Ca2CuAg (space group Amm2, orthorhombic) / r2SCAN meta-GGA / reflectivity (450 nm) 61 % / reflectivity (550 nm) 71 % / reflectivity (633 nm) 68 % / reflectivity (650 nm) 66 %
NiCl2·4H2O (space group P2_1/c, monoclinic) / r2SCAN+U+rVV10 / volume 9.5 Å³/atom [measured: volume 10.10 Å³/atom (295 K, diffraction)]
PbO2 (space group I41/amd) / r2SCAN shifted to the HSE06 gap / n_o(589 nm) 2.61 / index of refraction along c at a wavelength of 589 nm 3.02 [measured: PbO2 (plattnerite, P42/mnm): refractive index 2.3 (in the basal plane); PbO2 (rutile, P42/mnm): refractive index 2.25 (at 589 nm, along c)]
Cu2FeSbO6 (space group P1, triclinic) / r2SCAN+U / K/μ 2.57 / longitudinal wave speed c_L 6.56 km/s / S-wave velocity V_S 3.32 km/s / mean sound speed 3.73 km/s / Debye characteristic temperature 505 K / κ_ph,min 1.5 W m-1 K-1
CuPdSe2 (space group P-1, triclinic) / r2SCAN meta-GGA / interband ε_2 at 0.5 eV 29 / interband ε_2 at 0.75 eV 19 / interband ε_2 at 1 eV 14 / interband ε_2 at 1.25 eV 14 / interband ε_2 at 1.5 eV 14 / interband ε_2 at 2 eV 14
SrAl2O4 (space group P63) / r2SCAN meta-GGA / electron effective mass 0.44 m_e
Ba2Ag2AsP (space group P-6m2) / HSE06 hybrid DFT / computed min. direct gap 0.90 eV / computed band-gap energy (incl. SOC) 0.75 eV
BiSb2Se4 (space group Cmcm, orthorhombic) / r2SCAN+rVV10 / volume 27.3 Å³/atom
HfRhGe2 (space group Pbam, orthorhombic) / r2SCAN meta-GGA / L* value 75 / a* (CIELAB colour) 0.00 / CIE b* 0.00 / CIE 1976 a,b chroma 0.00
Ti5AgZn6 (space group Immm, orthorhombic) / r2SCAN meta-GGA / elastic stiffness C44 91.0 GPa / elastic stiffness C55 63.5 GPa / elastic stiffness C66 101 GPa
Zr3PdZn8 (space group R3m) / r2SCAN meta-GGA / magnetic moment 0.14 μB per atom
Ba2YInSe5 (space group Cmc2_1, orthorhombic) / r2SCAN+rVV10 / compression modulus 40 GPa
MgCu4Zn (space group F-43m) / r2SCAN meta-GGA / L* value 87 / a* (CIELAB colour) 7 / CIE b* 7 / CIE 1976 a,b chroma 10
BaSr5O6 (space group C2/m, monoclinic) / r2SCAN meta-GGA / ⟨V_Bader⟩(Ba) 23.6 Å³ / ⟨V_Bader⟩(Sr) 17.2 Å³ / ⟨V_Bader⟩(O) 17.4 Å³
CsAcMnS4 (space group P2_1/m, monoclinic) / r2SCAN+rVV10 / n(Cs 5p) per atom summed over filled states 6.0 / normalized first moment of the occupied Cs 5p projected density of states about the VBM -7.99 eV / n(Mn 3d) per atom summed over filled states 5.4 / normalized first moment of the occupied Mn 3d projected density of states about the VBM -3.10 eV / n(Ac 6d) per atom summed over filled states 1.8 / n(Ac 5f) per atom summed over filled states 0.4
Y2S (space group P4/nmm, tetragonal) / HSE06 hybrid DFT / computed energy gap 0.00 eV